| Compound | Symmetry | System | Theory | Volume [Å³/atom] | measured |
|---|---|---|---|---|---|
| GeTaCSn | Pmm2 | - | PBE | 20.0 | - |
| HfTiSiGe | No. 6 | - | TPSS | 16.5 | - |
| HfZr₃Se₈ | No. 166 | - | SevenNet-0 (machine-learned potential) | 23.7 | - |
| PbSnTi₂O₆ | No. 123 | - | PBE | 12.4 | - |
| InAl₃As₄ | No. 38 | (010)-plane biaxial strain: -1% | r2SCAN | 23.8 | - |
| InBN₂ | No. 160 | - | PBE | 10.8 | - |
| Hf3CN2 | P2/m | - | r2SCAN | 11.8 | - |
| Mn₂CoNi | No. 123 | - | PBEsol | 11.5 | - |
| HfTiRu₂O₈ | No. 10 | uniaxially strained by +2.4% along [100] | PET-OMAD-S (machine-learned potential) | 11.0 | - |
| SrFe₂HfO₆ | No. 155 | - | SevenNet-0 (machine-learned potential) | 11.9 | - |
| Hg2ZnS2Se | Cm | - | LDA | 23.6 | - |
| MgZn₂O₃ | No. 156 | - | PBEsol | 11.9 | - |
| wurtzite MgO | - | uniaxially strained by -1.6% along [11̄00] | PBE+D3(BJ) | 12.2 | unstrained MgO (Fm-3m): volume = 9.34 Å³/atom (296 K, diffraction) |
| Rb₃K₃Cu₂O₂ | No. 115 | - | AM05 | 31.6 | - |
| BeSc₂P₂S | No. 187 | - | r2SCAN | 21.3 | - |
| ZrHfS₄ | No. 65 | - | PET-OMAD-S (machine-learned potential) | 22.3 | - |
| ZnMnTe₂ | No. 8 | - | MACE-MPA-0 (machine-learned potential) | 31.4 | - |
| TlGaSeTe | No. 156 | (0001)-plane biaxial strain: -2.4% | PBE+D3(BJ) | 29.1 | - |
| W₆PtAl | No. 200 | - | PBEsol | 15.4 | - |
| Rb2VMo3O12 | C2 | - | PBE+U | 15.5 | - |
| LiBF4 | P-43m | - | PBEsol | 9.9 | LiBF4 (P3121): volume = 12.67 Å³/atom (200 K, diffraction) |
| InBi | No. 216 | - | PBEsol | 37.6 | InBi (P4/nmm): volume = 29.88 Å³/atom (diffraction) |
| ZrPtSe4 | P2/m | at 1.5 GPa | PBE+D3(BJ) | 21.4 | - |
| NiPt | No. 166 | - | MEAM (force field) | 13.2 | - |